First-principles data

We ran Stillinger-Weber (force field) on orthorhombic Zn3SeTe2 (space group C222, #21) (-0.75% (001) biaxial strain) (remark: doubtful: it relaxed to a cell whose proportions differ from the given one's by over 8%) and found that its cell volume per atom is 25 Å3/atom.
We ran HSE06 hybrid DFT on tetragonal In5AlP2As4 (space group P4mm, #99) (-1% [110] uniaxial strain) and found that its computed E_g is 0.0 eV.
When orthorhombic H4CuO2Cl2 (space group Pmna, #53) (at a pressure of 2.5 GPa) is calculated with PBEsol0, the magnetic moment per atom is 0.1 μ_B/atom.
In experiments on unstrained B (R-3m), the volume is 7.32 Å³/atom (diffraction). We ran MACE-MPA-0 (machine-learned potential) on α-B (space group R-3m) (+1.6% uniaxial strain along [11-20]) and found that its cell volume per atom is 7 Å3/atom.